[PET-OMat-S (machine-learned potential)] Co1 Mn1 P2 Sr1 in I-4m2, #119: compression modulus = 74 GPa
[AM05] Ag2 Au3 Ni3 in Fmm2, #42 (remark: doubtful: it includes the strain energy of another functional's geometry): enthalpy of mixing ΔH_mix from the Pmm2 end members Au₃Ag and Ni₃Ag = 52.35 meV per atom
[OFR2] Co2 Ni5 Pt1 in I4/mmm, #139 (remark: doubtful: it includes the strain energy of another functional's geometry): enthalpy of mixing ΔH_mix from the Pm-3m end members Ni₃Co and Pt₃Co = -6.088 meV per atom
[PET-OMat-S (machine-learned potential)] CuAl in Pm-3m, +1.6% biaxial strain in the (001) plane: V/N = 13 A^3/atom; vs lab value: unstrained CuAl (C2/m): volume 14.03 Å³/atom (diffraction)
[SevenNet-l3i5+D3(BJ) (machine-learned potential)] B4 Cl3 F1 Se4 in Amm2, #38: maximum zone-centre phonon frequency ω_max of the modelled cell = 1209 cm-1
[HSE12] C1 N2 V6 in P312, #149: calculated band gap = 0.0 eV
[DD-RSH-CAM] Ca1 O7 Si2 Zr1 in C2, #5: calculated direct gap Eg,dir = 8.805 eV
[rev-vdW-DF2] ordered AgCuAl₃.₅In₀.₅ in Fmm2, #42: density of states within about 0.4 eV of the Fermi energy = 0.280 states/eV per atom
[r²SCAN] SrCr2C2 in I4/mmm, +0.5% biaxial strain in the (001) plane (remark: without LO-TO splitting): top zone-centre optical mode = 568 cm-1
[r²SCAN] Hf2 Pd1 Ru1 in Fm-3m, #225 (remark: doubtful: two programs disagree under PBEsol): ρ(300 K) = 25 μΩ cm
[vdW-DF3-opt1] KIn2Br3 in Immm: V/N = 35 A^3/atom
[r²SCAN] magnesium metasilicate post-perovskite, +3.38% [010]/[100] shear strain: ΔE vs. the undeformed cell = 2.288 meV per atom, τ = 2.654 GPa
[TM] Fe4 Hf1 Pd1 in F-43m, #216 (remark: doubtful: it includes the strain energy of another functional's geometry): E_f = -0.2 eV per atom
[HSE] As1 Cd4 I2 Sb1 in I-4, #82 (remark: without LO-TO splitting): top zone-centre optical mode = 232 cm-1
[optPBE-vdW] ordered Hg₀.₆Mg₀.₄Se in R3m, #160: E_f = -0.6 eV per atom
[PET-MAD-S 1.6 (machine-learned potential)] N6 Nb4 Ta1 Ti1 in P-6m2, #187: E_f = -1.4 eV per atom
[PET-OMat-S (machine-learned potential)] Mo3 Ti5 in Pmm2, #25: V/N = 16 A^3/atom
[PET-OMat-S (machine-learned potential)] Al1 Sn1 Ta1 in Imma, #74: V/N = 23 A^3/atom
[GGA-PBEsol] Cl2 Cs2 I2 Sn1 in I4/mmm, #139, (100)-plane biaxial strain: -0.8% (remark: without LO-TO splitting): top zone-centre optical mode = 112 cm-1
[GGA-PBEsol] CoSnO2 in P63/mmc: minimum optical phonon frequency ω_min at the Γ point (imaginary modes negative) = 31.82 cm-1
[r2SCAN+rVV10] Ca1 O4 Ru1 in I4₁/a, #88, (001)-plane biaxial strain: +0.5%: maximum spin magnetic moment on a single atom = 0.904 Bohr magnetons, ΔE vs. the undeformed cell = 0.364 meV per atom, average in-plane stress (tensile positive) = 0.918 GPa
[HSE] SrAl₂S₄ (strontium thioaluminate) in I422, #97, using the BaAl₂S₄ cell parameters: mean nearest-neighbor separation = 2.414 Å, mean Sr-site bond distance (CN = 8) = 3.303 Å
[WC] Al1 Ga1 In4 N6 in Pm, #6 (remark: doubtful: it includes the strain energy of another functional's geometry): E_f = -0.3 eV per atom
[GGA-PBEsol] Ga2 Ir1 in P-62m, #189: compression modulus = 175 GPa